| formula | space group | system | method | remark | result | expt. |
|---|---|---|---|---|---|---|
| AgCuIn2Te4 | I-42m | - | vdW-DF-cx | doubtful: it includes the strain energy of another functional's geometry | formation energy -0.14 eV per atom | - |
| CoNi2Pt3Si3 | Imm2 | - | r²SCAN | - | lattice constant a 2.872 Å; lattice constant b 4.259 Å; lattice constant c 19.69 Å; density 11.66 g/cm³; mean distance to the nearest neighbour 2.341 Å; shortest distance from Ni to its first shell of neighbours 2.236 Å | - |
| Li2O | Fm-3m | - | GGA-PBEsol | - | lattice constant a 4.577 Å; density 2.070 g/cm³; mean distance to the nearest neighbour 1.982 Å | a = 4.61 Å (fluorite), density = 2.013 g/cm³ (given as specific gravity) |
| Cd3Be2STe4 | Cm | +1.5% shear strain between [010] and [100] | HISS | - | electron effective mass 0.18 electron masses | - |
| Na2Fe2OSe2 | I4/mmm | spins parallel | BLYP | - | density of states within about 0.4 eV of the Fermi level 0.480 states/eV per atom; spin polarisation near the Fermi level -81.55 %; largest spin moment on one atom 3.455 μB | Na2Fe2OSe2 (I4/mmm): ordered moment = 3 μB (powder, for Fe, 57Fe Mössbauer hyperfine field extrapolated to 0 K) |
| Ca2SiTe4 | Imma | Imma atomic arrangement with 46% mixed pairs | GGA-PBEsol | - | density 4.949 g/cm³; mean distance to the nearest neighbour 2.914 Å; lattice constant a 7.397 Å; lattice constant b 9.178 Å; lattice constant c 12.23 Å | - |
| BrCN | I4mm | - | HSE06+D3 | - | calculated band gap 6.39 eV | - |
| double perovskite CoO6OsSr2 | I4/m | - | BEEF-vdW | - | magnetic moment 0.46 μB per atom | - |